Calculated properties

WSe$_2$ (#187), at 8 gigapascals / r2SCAN+D3(BJ) / calculated band gap E$_g$: 1.1 eV [experiment: WSe2 (P-6m2): optical gap = 1.66 eV (film, 1 layer, 300 K, micro-photoluminescence)]
C16H4Br4N4 (P-1), +3.6% biaxial strain in the (100) plane / rVV10 / average volume per atom: 14 Å3/atom
V$_5$Nb (#65) / MACE-MPA-0 (machine-learned potential) / lowest zone-center optical phonon frequency (negative if imaginary): 137.4 cm-1
Pd$_3$Te$_2$ (#63) / r2SCAN meta-GGA / length of lattice vector a: 3.897 angstrom / cell parameter along the b axis: 12.77 angstrom / unit-cell parameter c: 7.980 angstrom / volumetric mass density: 9.612 g/cm³ / avg. NN distance r$_{NN}$: 2.713 angstrom [experiment: density = 9.87 g/cm³ (Rh3Te2 type, X-ray density, X-ray diffraction)]
CdNiPt$_4$ (#123) / DFT (PBEsol) (remark: doubtful) / net magnetization: 0.2 μB per atom
Ga$_3$ZnCo$_4$ (#123) / r2SCAN meta-GGA / bulk modulus B: 198 GPa
Ga$_4$TeSe$_2$S (#156) / rev-vdW-DF2 (remark: doubtful: the gap is so narrow that the bands may be inverted) / average electron effective mass: 0.11 m0
Cr$_2$TaC$_2$ (#166) / r2SCAN+rVV10 (remark: doubtful: it includes the strain energy of another functional's geometry) / ΔH$_f$: -0.1 eV atom⁻¹
In$_5$B$_2$N$_5$P$_2$ (#160) / r2SCAN+rVV10 / volumetric mass density: 6.024 g/cm³ / avg. NN distance r$_{NN}$: 2.035 angstrom / length of lattice vector a: 3.124 angstrom / unit-cell parameter c: 71.18 angstrom
Fe2Pt5Zn (I4/mmm), spins alternating (110) planes / HSE12 (remark: doubtful: it includes the strain energy of another functional's geometry) / energy relative to the ferromagnetically initialized state: 100.5 meV per Fe atom
Be2STe (I-42d) / HSE06 hybrid DFT / ΔH$_f$: -0.8 eV atom⁻¹
CSi4 (Imm2), +4.5% biaxial strain in the (001) plane, other dimensions held / r2SCAN meta-GGA / avg. NN distance r$_{NN}$: 2.109 angstrom / shortest bond length from C to its first coordination sphere: 1.962 angstrom / longest C–X distance (X = first-shell neighbor): 2.110 angstrom
Rh2PbAs (Pmc21) / HSE06 hybrid DFT / ΔH$_f$: -0.5 eV atom⁻¹
Al$_4$PtNiIr$_4$Mn$_2$Ti$_4$ (#121) / HSE03 / calculated band gap E$_g$: 0.0 eV
SnAlSc$_6$ (#123), strained +3% in shear between [001] and [100] / DFT (PBEsol) / mean density of states in a window of roughly ±0.2 eV centred on E$_F$: 1.637 states/eV per atom / total energy per atom referenced to zero strain: 3.134 meV per atom / σ$_{shear}$: 1.544 GPa
TiMoZrHfO$_8$ (#16), uniaxial ε_[010] = +1.6%, ε$_⊥$ = 0 / vdW-DF-cx / net magnetization: 0.2 μB per atom
Al$_4$NPAs$_2$ (#156) / HSE06 hybrid DFT / calculated band gap E$_g$: 0.5 eV
Si7Ge2Sn5 (R3m) / MS1 / calculated band gap E$_g$: 0.3 eV
AlZnCoBa (#160) / r2SCAN meta-GGA / average volume per atom: 23 Å3/atom
Zr5Ru4In (P4/mmm), +2.4% uniaxial strain along [100], other dimensions held / mBEEF / total energy per atom referenced to zero strain: 9.333 meV per atom / uniaxial tensile stress (negative in compression): 7.090 GPa
Co6PtGe4 (P3m1) / HSE12 (remark: doubtful) / average volume per atom: 14 Å3/atom
AuNb$_4$ (#69), -1.2% axial strain in the [001] direction / r2SCAN meta-GGA / length of lattice vector a: 3.459 angstrom / cell parameter along the b axis: 4.424 angstrom / unit-cell parameter c: 23.14 angstrom / volumetric mass density: 10.66 g/cm³ / avg. NN distance r$_{NN}$: 2.808 angstrom / shortest bond length from Au to its first coordination sphere: 2.808 angstrom
Co3Pb (Cmcm) / DFT (PBEsol) / average volume per atom: 13 Å3/atom
CuLi$_2$SbS$_4$ (#7), (001)-plane biaxial strain: -2% / PBEsol+D3(BJ) / calculated band gap E$_g$: 0.9 eV
monoclinic Cu$_2$SiS$_3$, (001)-plane biaxial strain: -1.5% / EV93 / calculated band gap E$_g$: 1.5 eV [experiment: unstrained Cu2SiS3 (Cc): band gap = 2.56 eV (powder)]
NbS$_2$ (#205) / GFN1-xTB (tight binding) / mean density of states in a window of roughly ±0.4 eV centred on E$_F$: 2.256 states/eV per atom / Poisson's ratio (Hill): 0.387 / aggregate compressional wave velocity V$_P$: 4.411 km/s / transverse elastic wave velocity in the polycrystal: 1.894 km/s / Debye temperature Θ$_D$ from the average sound velocity: 247.2 K [experiment: NbS2 (phase not stated): Debye temperature = 265 K]
PtTiSe$_2$Te$_2$ (#156) / TM / mean density of states in a window of roughly ±0.2 eV centred on E$_F$: 0.336 states/eV per atom
Pb$_5$Se$_5$Te (#12) / WC / mean density of states in a window of roughly ±0.4 eV centred on E$_F$: 0.643 states/eV per atom
Sr2PdCoSi2 (P-4m2) / DFT (PBEsol) / bulk modulus B: 27 GPa
Li$_4$BaSb$_2$ (#166) / MACE-MPA-0 (machine-learned potential) (remark: without LO-TO splitting) / highest optical phonon frequency at Γ: 347 cm-1
Fe$_{13}$Ba$_2$O$_{22}$ (#64) / AM05 / net magnetization: 1.3 μB per atom
NbHfSrNaO$_6$ (#216), (001)-plane biaxial strain: +1% / r2SCAN meta-GGA / average volume per atom: 13 Å3/atom